Computed values

## monoclinic CrBr<sub>2</sub> (chromous bromide) in C2/m, pressurized to 3 GPa
rVV10 results
remark: not the ground state
unit cell dimension a: 6.907 angstrom
lattice constant b: 3.627 angstrom
lattice constant c: 5.850 angstrom
density: 4.814 g cm⁻³
avg. NN distance r<sub>NN</sub>: 2.541 angstrom
minimum distance from Cr to any other atom: 2.541 angstrom
expt.: CrBr2 (monoclinic ribbon-chain layered, distorted CdI2-type, C2/m): a = 7.099 Å (single crystal, 100 K, single-crystal XRD, on the paper's own axes); CrBr2 (monoclinic, C2/m) at ambient pressure: density = 4.236 g/cm³ (298 K)